Within GFN1-xTB (tight binding), Nb$_{15}$Sn (Pm$\bar{3}$m) is found to have a volume of 18.7 Å³ per atom.

Within PBEsol, Li3TaO4 (Pmn21) (at 7.5 GPa) is found to have a volume of 9.8 Å³ per atom. Experiment gives Li3TaO4 (C2/c) at ambient pressure a volume of 9.39 Å³/atom (diffraction).

Nb$_{2}$Al (I4/mmm) was studied in HSE06, where its D(E) averaged from about 0.2 eV below to about 0.2 eV above E$_{F}$ equals 0.854 states/eV per atom and its avg. Fermi velocity v$_{F}$ equals 3.341 10⁵ m/s.

Within WC, Zr$_{3}$Hf$_{5}$Si$_{8}$ (Pm) is found to have a heat of formation of -0.94 eV atom⁻¹.